First-principles data

GaBO3 (R-3c, rhombohedral), constrained to the InBO3 lattice by mBJ => theoretical band gap 3.5 eV
LiPOS (P3m1) by GGA-PBEsol => formation energy -0.8 eV per atom
Cd4MnSe5 (R3m, rhombohedral), at a pressure of 4 GPa by GGA-PBEsol => change in volume -6.364 %
YAl3N4 (Pm-3m, cubic), constrained to the ScAl3N4 lattice by HSE06 hybrid DFT => theoretical smallest direct gap 2.986 eV
SnPtS2Se2 (C2/m, monoclinic) by revTPSS (remark: doubtful) => mean electron effective mass 0.46 electron masses
ErPt5 (P6/mmm, hexagonal) by GGA-PBEsol => net magnetic moment 0.4 μB per atom
Tl-2201 (Tl2Ba2CuO6) (I4/mmm, tetragonal), -1.5% isotropic strain within the (100) plane by GGA-PBE => lattice constant c 23.44 Å, density 7.859 g/cm³, mean distance to the nearest neighbour 2.132 Å, shortest distance from O to its first shell of neighbours 1.923 Å, longest distance from O to its first shell of neighbours 2.070 Å, strain normal to the (100) plane 1.228 % [observed: unstrained Tl2Ba2CuO6 (I4/mmm): density 8.06 g/cm³; unstrained Tl2Ba2CuO6 (tetragonal Tl-2201, I4/mmm): a = 3.866, c = 23.239 Å (single crystal, 298 K, single-crystal x-ray diffraction)]
cubic K3Sb by HSE06 hybrid DFT => theoretical band gap 1.5 eV [observed: band gap 1.4 eV (cubic, p-type photocathode)]
K2CaC2O6 (R-3m, rhombohedral), -0.5% isotropic strain within the (0001) plane by GGA-PBE => mean electron effective mass 0.69 electron masses
VAl3O6 (R3, rhombohedral), -1% isotropic strain within the (0001) plane by GGA-PBE => lattice constant a 4.839 Å, lattice constant c 13.39 Å, density 4.181 g/cm³, mean distance to the nearest neighbour 1.878 Å, shortest distance from O to its first shell of neighbours 1.850 Å, longest distance from O to its first shell of neighbours 2.069 Å
ZrN (P6_3/mmc, hexagonal) by GGA-PBEsol => elastic constant C13 133.8 GPa, elastic constant C33 544.6 GPa, elastic constant C44 122.8 GPa, Poisson's ratio (Hill average) 0.252, longitudinal speed of sound in a polycrystal 8.002 km/s, transverse speed of sound in a polycrystal 4.607 km/s [observed: ZrN (Fm-3m): Poisson's ratio 0.22 (sound velocity)]
ordered WSe0.5Te1.5 (P3m1, trigonal) by DFT-LDA (remark: doubtful: it includes the strain energy of another functional's geometry) => formation energy -0.2 eV per atom
Fe2HgN2O8 (Fddd, orthorhombic) by PBE+U => lattice constant a 7.030 Å, lattice constant b 11.12 Å, lattice constant c 15.26 Å
NbSiC2 (P63mc) by PET-OMAD-S (machine-learned potential) => volume 12 Å³ per atom
ordered In0.75Ga0.25P0.25Sb0.5As0.25 (Pmm2, orthorhombic) by r2SCAN meta-GGA => lowest optical phonon at the zone centre (negative if imaginary) 44.71 cm⁻¹
Sb2Te2Se, isolated sheet, ε_biax = +2% in plane by HSE06@PBE => theoretical smallest direct gap 1.280 eV
beta-tridymite SiO2 (P63/mmc), +1% biaxial strain in the (0001) plane by GGA-PBEsol => strain normal to the (0001) plane -0.728 %
B2 IrAl by PW91 => Poisson's ratio (Hill average) 0.323, longitudinal speed of sound in a polycrystal 5.194 km/s, transverse speed of sound in a polycrystal 2.654 km/s, elastic Debye temperature 369.3 K
MgSnN2 (P3m1, trigonal) by GGA-PBEsol => shear modulus (Hill average) 57.37 GPa, Young's modulus (Hill average) 148.9 GPa, elastic constant C11 217.8 GPa, elastic constant C12 93.81 GPa, elastic constant C13 71.56 GPa, elastic constant C33 199.0 GPa
ZnO (P4_2/mnm, tetragonal) by HSE06@PBE => theoretical smallest direct gap 2.562 eV [observed: ZnO (wurtzite, P63mc): band gap 3.2 eV]
Cs2SnCl3I3 (R3m, rhombohedral) by SevenNet-l3i5+D3(BJ) (machine-learned potential) (remark: without LO-TO splitting) => highest zone-center phonon frequency 269 cm⁻¹
cubic antiperovskite Ba3NAs, +0.5% [111] uniaxial strain by r²SCAN+D3(BJ) => energy relative to the unstrained cell 0.132 meV/atom, uniaxial stress, positive in tension 0.311 GPa
HP3-SiS2, -4.5% [100] uniaxial strain, lateral dimensions fixed by SevenNet-l3i5 (machine-learned potential) (remark: without LO-TO splitting) => highest zone-center phonon frequency 518 cm⁻¹ [observed: unstrained SiS2 (bulk chain structure of edge-sharing tetrahedra, Ibam): highest zone-centre phonon 630 cm⁻¹ (Raman)]
delta-ZrH2 (Fm-3m) by GGA-PBE => volume 9 Å³ per atom [observed: ZrH2 (I4/mmm): volume 9.25 Å³/atom (diffraction)]
Pt8Ge3Si5 (Pm) by SevenNet-l3i5 (machine-learned potential) => lowest optical phonon at the zone centre (negative if imaginary) -30.01 cm⁻¹
D8m Mo5Si3 by PET-OMat-S (machine-learned potential) => volume 15 Å³ per atom [observed: volume 14.17 Å³/atom (diffraction)]
4H-SiC, +1% isotropic strain within the (0001) plane by DFT-LDA => hole mass (harmonic mean over directions) 0.656 m_e, energy relative to the unstrained cell 3.848 meV/atom, mean in-plane stress, positive in tension 6.005 GPa [observed: unstrained SiC (4H, P63mc): hole mass 1 m_e (density-of-states)]
NaTiNBr (R3m, rhombohedral), biaxially strained by +3% in the (0001) plane, cell otherwise fixed by optB86b-vdW (remark: doubtful: the smearing may have much effect on the result) => net magnetic moment 0.3 μB per atom
Sr3HfTi2O9 (P4/mmm, tetragonal) by HSE06 hybrid DFT => theoretical band gap 3.2 eV
HfSSe (P3m1, trigonal), biaxially strained by -3.6% in the (0001) plane, cell otherwise fixed by PBE+D3(BJ) => mean distance to the nearest neighbour 2.556 Å, shortest distance from S to its first shell of neighbours 2.512 Å, longest distance from S to its first shell of neighbours 2.512 Å
Si (Pm-3m), at 10 GPa by GGA-PBE => density of states within about 0.2 eV of the Fermi level 0.403 states/eV per atom, mean Fermi velocity 13.30 10⁵ m/s, shear modulus (Hill average) 29.45 GPa, Young's modulus (Hill average) 82.68 GPa, elastic constant C11 305.6 GPa, elastic constant C12 61.93 GPa [observed: Si (Fd-3m) at ambient pressure: shear modulus 67 GPa (polycrystal, 298 K); Si (phase not stated): Young's modulus 164 GPa (polycrystal, indentation modulus, as-grown fluidized-bed granules, nanoindentation)]
Sn2ZrSiO6 (Amm2, orthorhombic) by r²SCAN+rVV10 => mean electron effective mass 0.34 electron masses